Hf₂S₂TeSe (space group #26) / HSE06+D3(BJ) / computed bandgap: 0.34 eV
Nb₄Ir₄Ga₂BiSb (space group #82), under +4.5% shear between [110] and [001] / HSE06 / computed bandgap: 1.01 eV
CO₂ (space group #64) / HSE06 / computed bandgap: 8.44 eV
Ge₃Pb₈C (space group #156) / r2SCAN / computed bandgap: 0.00 eV
Na3InCl6 (space group R3) / r2SCAN0 / computed bandgap: 6.24 eV
Ti3Br2Cl4 (space group P3m1), on the lattice of Zr3Br2Cl4 / HSE06+D3 / computed bandgap: 0.48 eV
Al5CuSe6S2 (space group R3m) / BLYP / computed bandgap: 1.04 eV
MgAl₂O₄ spinel, +0.75% [111] uniaxial strain / r2SCAN / computed bandgap: 6.15 eV
Fe2CoGe (space group P4/mmm) / PBEsol / computed bandgap: 0.00 eV
CaMgAg₄Si₂S₈ (space group #38) / PBEsol / computed bandgap: 1.47 eV
La4Y3AlO12 (space group P-1) / GW (G0W0 from HSE06) / computed bandgap: 6.70 eV
BaSrAl₄Se₄Te₄ (space group #21) / evGW0@r2SCAN / computed bandgap: 3.53 eV
PbS (space group #38) / LDA (VWN) / computed bandgap: 0.00 eV; vs measured: PbS (Fm-3m): band gap 0.41 eV (direct)
vacancy-ordered double perovskite Rb₂PtCl₆ / evGW0@r2SCAN / computed bandgap: 4.81 eV
BaMgSeSO₈ (space group #146), under 5 GPa pressure / r2SCAN / computed bandgap: 5.09 eV
Fe₅Pb (space group #123), ferromagnetic / WC / computed bandgap: 0.00 eV
Na2AgP (space group Cmcm) / HSE06 / computed bandgap: 1.27 eV
La₂Cu₂AlGa₅ (space group #38), +1.2% [001] uniaxial strain / HISS+SOC / computed bandgap: 0.00 eV
C₆H₈N₁₀O₁₀ (space group #2), -1.6% (010) biaxial strain / HSE06+D3 / computed bandgap: 3.56 eV
Na₂AgTlF₆ (space group #146), -1% (112̄0) biaxial strain / B3LYP / computed bandgap: 3.12 eV
D022 NbAl₃, -2% (110) biaxial strain / HSE06 / computed bandgap: 0.00 eV; vs measured: unstrained NbAl3 (tI8 (Al3Ti type), I4/mmm): band gap 0 eV (a metal, no gap)
CdZrF₆ (space group #163), constrained to the ZnZrF₆ lattice / HSE06 / computed bandgap: 7.99 eV
Mg2SeS (space group Pmc21) / evGW0@r2SCAN / computed bandgap: 5.00 eV
CaNbS3 (space group Pm-3m) / PBEsol+DMFT / computed bandgap: 0.00 eV
Pb₂Se₃ (space group #15) / mTASK / computed bandgap: 1.14 eV
GaIn₅P₃Sb₃ (space group #25) / TASK / computed bandgap: 0.50 eV
Pb3Ni2O5 (space group Cmmm) / PBEsol / computed bandgap: 0.00 eV
Ti₃Cu₄ (space group #139), -2.4% (001) biaxial strain / LDA / computed bandgap: 0.00 eV
β-InSe (space group P63/mmc), +2% uniaxial strain along [0001] / LDA (VWN) / computed bandgap: 0.36 eV; vs measured: unstrained InSe (P63/mmc): band gap 1.28 eV
ZrCu₆Al (space group #123) / LDA / computed bandgap: 0.00 eV
PbZnTe₂ (space group #160), +2% (0001) biaxial strain / DD-r2SCANH / computed bandgap: 1.13 eV
Zr5S4 (space group I4/m), -0.75% biaxial strain in the (001) plane / PBEsol / computed bandgap: 0.00 eV